DFT (r2SCAN) run on BaZn2(BO3)2 in P212121 finished: electronic permittivity = 3.06, ionic permittivity = 8.12, refractive index = 1.75, birefringence = 0.050, reflectance below the gap = 0.074, electronic polarisability = 13.5 Å³ per formula unit
hybrid DFT (HSE06) run on MnSn(PO4)2 in P21/m, monoclinic finished: electronic permittivity = 2.88, refractive index = 1.70, birefringence = 0.034, reflectance below the gap = 0.067, electronic polarisability = 13.6 Å³ per formula unit
r2SCAN+U and HSE06 run on Tm2V2O7 pyrochlore finished: electronic permittivity = 5.49, ionic permittivity = 117, refractive index = 2.34, birefringence = 0.000, reflectance below the gap = 0.161, electronic polarisability = 17.4 Å³ per formula unit
r2SCAN+U and HSE06 run on SrMnO3 in C2221 (remark: has imaginary modes) finished: electronic permittivity = 5.32, refractive index = 2.31, birefringence = 0.304, reflectance below the gap = 0.156, electronic polarisability = 8.23 Å³ per formula unit, highest polar longitudinal frequency = 819 cm-1 [lab value: SrMnO3 (cubic perovskite, Pm-3m): electronic permittivity = 7.6 (ceramic, 300 K, infrared reflectivity above the phonon frequencies)]
hybrid DFT (HSE06) run on K2Cd(SeO3)2 in R-3m, rhombohedral finished: electronic permittivity = 2.91, refractive index = 1.71, birefringence = 0.171, reflectance below the gap = 0.068, electronic polarisability = 16.5 Å³ per formula unit
DFT (r2SCAN) run on sulvanite copper niobium selenide in P-43m, cubic finished: electronic permittivity = 6.94, ionic permittivity = 0.27, refractive index = 2.64, birefringence = 0.000, reflectance below the gap = 0.202, electronic polarisability = 28.8 Å³ per formula unit
hybrid DFT (HSE06) run on Sn2Se3S in Pm, monoclinic finished: electronic permittivity = 8.09, refractive index = 2.84, birefringence = 0.493, reflectance below the gap = 0.230, electronic polarisability = 25.7 Å³ per formula unit
DFT (r2SCAN) run on CsAs3O8 in C2/c, monoclinic finished: electronic permittivity = 3.04, ionic permittivity = 5.38, refractive index = 1.74, birefringence = 0.045, reflectance below the gap = 0.073, electronic polarisability = 17.1 Å³ per formula unit
hybrid DFT (HSE06) run on NiRuF6 in R-3 finished: electronic permittivity = 2.85, refractive index = 1.69, birefringence = 0.036, reflectance below the gap = 0.066, electronic polarisability = 8.81 Å³ per formula unit
hybrid DFT (HSE06) run on Ba4Ir3NbO12 in R-3m finished: electronic permittivity = 6.42, refractive index = 2.53, birefringence = 0.831, reflectance below the gap = 0.188, electronic polarisability = 42.4 Å³ per formula unit
r2SCAN+rVV10 and PBEsol+U run on Y2MnTe4 in Fd-3m, cubic finished: electronic permittivity = 8.73, ionic permittivity = 6.06, refractive index = 2.96, birefringence = 0.000, reflectance below the gap = 0.244, electronic polarisability = 40.9 Å³ per formula unit
hybrid DFT (HSE06) run on AgInTeS in I212121, orthorhombic finished: electronic permittivity = 7.33, refractive index = 2.71, birefringence = 0.030, reflectance below the gap = 0.212, electronic polarisability = 18.4 Å³ per formula unit
DFT (r2SCAN) run on post-aragonite barium carbonate finished: electronic permittivity = 3.06, ionic permittivity = 9.33, refractive index = 1.75, birefringence = 0.168, reflectance below the gap = 0.074, electronic polarisability = 6.47 Å³ per formula unit [lab value: BaCO3 (Pnma): refractive index = 1.6 (pigment); BaCO3 (witherite, Pnma): size of the birefringence = 0.148 (single crystal, at 589 nm)]
hybrid DFT (HSE06) run on Ag2PtF8 in C2/m, monoclinic finished: electronic permittivity = 3.42, refractive index = 1.85, birefringence = 0.352, reflectance below the gap = 0.089, electronic polarisability = 16.1 Å³ per formula unit
DFT (r2SCAN) run on Pm2O3 in C2/m finished: electronic permittivity = 4.28, ionic permittivity = 22.4, refractive index = 2.07, birefringence = 0.046, reflectance below the gap = 0.121, electronic polarisability = 9.57 Å³ per formula unit
DFT (r2SCAN) run on YNbIr2Sb2 in Pmn21 finished: electronic permittivity = 16.3, ionic permittivity = 6.47, refractive index = 4.04, birefringence = 0.035, reflectance below the gap = 0.364, electronic polarisability = 25.8 Å³ per formula unit
hybrid DFT (HSE06) run on FeSb3(PO4)6 in R3, rhombohedral finished: electronic permittivity = 2.77, refractive index = 1.66, birefringence = 0.013, reflectance below the gap = 0.062, electronic polarisability = 39.4 Å³ per formula unit
DFT (r2SCAN) run on Ga5As3S3 in Pmm2, orthorhombic finished: electronic permittivity = 7.90, ionic permittivity = 3.20, refractive index = 2.81, birefringence = 0.115, reflectance below the gap = 0.226, electronic polarisability = 41.8 Å³ per formula unit
DFT (r2SCAN) run on Li2CeN2 in P-3m1, trigonal finished: electronic permittivity = 7.80, ionic permittivity = 20.3, refractive index = 2.79, birefringence = 0.536, reflectance below the gap = 0.224, electronic polarisability = 9.97 Å³ per formula unit
DFT (r2SCAN) run on Li2AlO(BO3) in P21/c, monoclinic finished: electronic permittivity = 2.48, ionic permittivity = 3.06, refractive index = 1.57, birefringence = 0.053, reflectance below the gap = 0.050, electronic polarisability = 6.38 Å³ per formula unit
r2SCAN and r2SCAN+rVV10 run on In2HfF6 in P-3m1, trigonal (remark: has imaginary modes) finished: electronic permittivity = 3.84, ionic permittivity = 6.15, refractive index = 1.96, birefringence = 0.468, reflectance below the gap = 0.105, electronic polarisability = 21.0 Å³ per formula unit
hybrid DFT (HSE06) run on SrCr2SnO6 in R3, rhombohedral finished: electronic permittivity = 4.54, refractive index = 2.13, birefringence = 0.052, reflectance below the gap = 0.130, electronic polarisability = 14.8 Å³ per formula unit
hybrid DFT (HSE06) run on strontium scandate in Pnma, orthorhombic finished: electronic permittivity = 3.89, refractive index = 1.97, birefringence = 0.054, reflectance below the gap = 0.107, electronic polarisability = 10.2 Å³ per formula unit
hybrid DFT (HSE06) run on SrIn2P2 in R-3m finished: electronic permittivity = 9.66, refractive index = 3.11, birefringence = 0.105, reflectance below the gap = 0.263, electronic polarisability = 23.1 Å³ per formula unit